- Zn2Al2SiGeO8F2 (C2, #5): r²SCAN electron effective mass m* 0.39 m_e
- Y2Ta2Rh3 (R-3m): MACE-MPA-0 (machine-learned potential) softest optical mode frequency at q = 0 (negative if unstable) 73.51 cm-1
- CdSn4Se5 (R-3m): PET-OMat-S (machine-learned potential) E_f -0.45 eV/atom
- cubic perovskite strontium ferrate(IV), spins parallel: r²SCAN net magnetic moment μ 0.80 μB/atom; vs observed: SrFeO3 (Pm-3m): saturation moment per atom 0.7 μB (in a saturating field, 4 K, pulsed-field magnetization along [111])
- HfZr4CN4 (R3m, #160), +1% uniaxial strain along [1-100]: r²SCAN cell volume per atom 12.2 Å^3/atom
- Sr2LiAgP2 (Pmm2, #25): PBEsol arithmetic mean of the Voigt and Reuss shear moduli 33.63 GPa, modulus of elasticity (Hill average) 83.47 GPa, Voigt-Reuss-Hill Poisson ratio ν_VRH 0.241, speed of sound (longitudinal, polycrystalline) 4.752 km s⁻¹, polycrystalline transverse sound velocity 2.776 km s⁻¹, ΘD (elastic) 325.5 K
- PbHgTe2 (C2/m), -0.8% biaxial strain in the (010) plane: r²SCAN cell parameter a 7.601 Å, unit-cell edge length b 13.74 Å, lattice parameter c 7.611 Å, ρ_calc 8.737 g/cc, mean nearest-neighbour (NN) spacing 3.020 Å, d_min(Te–first shell) 2.962 Å
- RbLa2TlSe4 (P-6m2, #187): r²SCAN hole effective mass mh* harmonically averaged over directions 1.092 m_e
- TaCo2Al5 (I4/mmm, #139), at 6 GPa: PBEsol+DMFT largest lasting magnetic moment of any d shell in the paramagnetic regime 0.095 Bohr magnetons, highest instantaneous on-site magnetic moment of the d electrons 1.289 Bohr magnetons, quasiparticle mass enhancement 1.269
- Al4GaAs5 (I-4, #82): MGGAC (remark: doubtful) electron effective mass m* 0.33 m_e
- RuW3Ni2Co2Al8 (Fmmm): optB86b-vdW (remark: doubtful: it includes the strain energy of another functional's geometry) E_f -0.30 eV/atom
- La4PdO8 (Cmmm, #65): r²SCAN+rVV10 (remark: doubtful) hole effective mass mh* harmonically averaged over directions 3.322 m_e
- SrMoFeP2 (I-4m2, #119): TPSS density of states within about 0.2 eV of the Fermi energy 0.461 states/eV per atom, spin polarization near the Fermi level -15.99 %, maximum local spin moment 2.065 Bohr magnetons
- TiSn3S7Se (R3m), -2% uniaxial strain along [0001]: HSE06 cell volume per atom 22.9 Å^3/atom
- Sr2AlNbO6 (Fm-3m), +1.5% biaxial strain in the (001) plane: LMBJ (remark: doubtful) hole effective mass mh* harmonically averaged over directions 1.351 m_e
- HfZrNbN3 (P3m1): PET-OMat-S (machine-learned potential) softest optical mode frequency at q = 0 (negative if unstable) 114.1 cm-1
- monoclinic calcium dicarbide-II, on the lattice of EuC2: r²SCAN bulk modulus K 43 GPa; vs observed: CaC2 (CaC2-I, tetragonal, I4/mmm): bulk modulus 62 GPa (powder, in situ high-pressure XRD)
- C14H8S6 (P2_1/c, #14): r²SCAN+D3(BJ) (remark: without LO-TO splitting) highest optical phonon frequency at Γ 3262 cm-1
- Pb2CdSnTe4 (R3m, #160): HSE06 cell parameter a 4.509 Å, lattice parameter c 43.95 Å, ρ_calc 7.441 g/cc, mean nearest-neighbour (NN) spacing 3.131 Å, d_min(Cd–first shell) 3.013 Å, first-shell Cd bond distance (max.) 3.157 Å
- Sn2Pt3S5Se5 (P3m1, #156): HSE06+D3 cell volume per atom 22.0 Å^3/atom
- CaO (burnt lime), +1.2% uniaxial strain along [110]: TM strain energy 1.085 meV atom⁻¹, stress along the uniaxial loading direction (positive for tension) 2.386 GPa
- SnPtS2Te2 (P2/m, #10): rev-vdW-DF2 density of states within about 0.2 eV of the Fermi energy 0.227 states/eV per atom
- KBaP (F-43m, #216), +2.4% biaxial strain in the (110) plane: HSE06 ρ_calc 3.017 g/cc, mean nearest-neighbour (NN) spacing 3.297 Å, d_min(Ba–first shell) 3.292 Å, first-shell Ba bond distance (max.) 3.379 Å, strain perpendicular to the (110) plane -1.956 %
- Nb2AlSn3 (Fdd2, #43): HSE06 density of states within about 0.4 eV of the Fermi energy 0.367 states/eV per atom
- Zn3NbAu4 (P4/mmm, #123): HISS computed electronic band gap 0.00 eV
- Co6NiTa2Ti2 (P3m1, #156): MACE-MPA-0 (machine-learned potential) E_f -0.20 eV/atom
- monoclinic CaGe2O5: HSE06 computed direct band gap 4.608 eV, median ħω of optical transitions 12.07 eV
- ScHf3C2Se2 (P3m1, #156): PBEsol E_f -1.28 eV/atom
- ScAlO3 (R-3c): MACE-MPA-0+D3(BJ) (machine-learned potential) (remark: without LO-TO splitting) highest optical phonon frequency at Γ 759 cm-1
- Y4ZnPdAu2Al8 (Cm, #8), -3% uniaxial strain along [001]: PET-OMat-S (machine-learned potential) cell volume per atom 19.1 Å^3/atom
- TiPdNi4 (F-43m, #216), +2.4% uniaxial strain along [001]: r²SCAN cell volume per atom 12.1 Å^3/atom
- C4H5N2O3P (P2_1/c, #14), at 1 GPa: r²SCAN (remark: doubtful) hole effective mass mh* harmonically averaged over directions 2.153 m_e